Simulation summary

Compound & Symmetry & Case & Theory & Result & experiment \\
\hline
monoclinic Sn2CdGeSeSTe2 & #6 & superlattice, 1/1 stacking & HSE06 & calculated band gap 0.00 eV & - \\
Ba2HgSn & P4/mmm & - & r2SCAN & energy of formation -0.68 eV/atom & - \\
orthorhombic Nb2IrPtSi2 & #26 & superlattice, 1/1 stacking & PET-OMat-S (machine-learned potential) & volume 15.2 Å³/atom & - \\
Ti3MoCu2 & P4/mmm & - & PBEsol & elastic constant C33 174.3 GPa; elastic constant C44 50.56 GPa; Poisson's ratio (Hill average) 0.367; longitudinal speed of sound in a polycrystal 5.481 km/s; transverse speed of sound in a polycrystal 2.511 km/s; elastic Debye temperature 345.8 K & - \\
B8 BaO & - & - & PBEsol & shear modulus (Hill average) 29.93 GPa; Young's modulus (Hill average) 79.38 GPa; elastic constant C11 115.0 GPa; elastic constant C12 67.21 GPa; elastic constant C13 37.85 GPa; elastic constant C33 171.8 GPa & BaO (Fm-3m): shear modulus = 35.4 GPa \\
hexagonal Mn2Co2SiGe & #187 & superlattice, 1/1 stacking & PBEsol & elastic Debye temperature 477.6 K & - \\
orthorhombic Sc3BiSeS & #47 & superlattice, 1/1 stacking & r2SCAN & mean distance from Se to its 6 nearest neighbours 2.763 Å & - \\
monoclinic ordered Zr2Te0.5Se0.5 & #12 & - & PBEsol & density of states within about 0.4 eV of the Fermi level 0.569 states/eV per atom & - \\
orthorhombic BaPt2Ag2Au & #66 & - & r2SCAN & energy of formation -0.39 eV/atom & - \\
orthorhombic CuNiAlB2 & #65 & superlattice, 1/1 stacking & LDA & density of states within about 0.4 eV of the Fermi level 0.294 states/eV per atom & - \\
SnGeS4 & I-4 & 1 + 1 superlattice & MACE-MPA-0 (machine-learned potential) & volume 27.3 Å³/atom & - \\
tetragonal Hf2RuRh & #123 & superlattice, 1/1 stacking & HSE06 & density of states within about 0.4 eV of the Fermi level 0.434 states/eV per atom & - \\
Ti2Fe4AlGa & P4/mmm & 1 + 1 superlattice & PET-OMat-S (machine-learned potential) & bulk modulus 149 GPa & - \\
LaCoInGaBi & Pmm2 & 2 + 2 superlattice & PET-OMat-S (machine-learned potential) & shear modulus (Hill average) 25.30 GPa; Young's modulus (Hill average) 66.57 GPa; Poisson's ratio (Hill average) 0.316; longitudinal speed of sound in a polycrystal 3.441 km/s; transverse speed of sound in a polycrystal 1.786 km/s; elastic Debye temperature 204.2 K & - \\
tetragonal RuCoCuGa & #99 & - & r2SCAN & energy of formation 0.06 eV/atom & - \\
orthorhombic Ta4ReWCr2 & #25 & - & PET-OMat-S (machine-learned potential) & energy of formation -0.14 eV/atom & - \\